Calculated properties

Formula & Symmetry & experiment & Theory & Remark & Result \\
\hline
Mn3NiTe4 & #12 & - & HSE03 & - & largest local magnetic moment (spin contribution) 4.359 Bohr magnetons \\
Ge2Te5Y2 & #164 & - & rev-vdW-DF2 & - & V/N 30.9 Å³/atom \\
MnTe (manganese telluride) & #194 & MnTe (Fm-3m): volume 26.73 Å³/atom (diffraction) & SevenNet-l3i5 (machine-learned potential) & - & V/N 17.3 Å³/atom \\
GeV3 & #194 & GeV3 (cubic, Pm-3n): formation enthalpy -141.2 kJ/mol (298 K) & PET-OMat-S (machine-learned potential) & - & formation energy per atom -0.21 eV atom⁻¹ \\
C2SiZr & #156 & - & PW91 & doubtful & hole effective mass (harmonic mean over directions) 3.746 m_e \\
GaIn5N6 & #8 & - & GFN1-xTB (tight binding) & - & V/N 16.5 Å³/atom \\
MoSSe & #187 & - & DFT-LDA & - & V/N 18.1 Å³/atom \\
cubic PZO & - & - & DFT-LDA & - & theoretical VBM–CBM gap 2.21 eV \\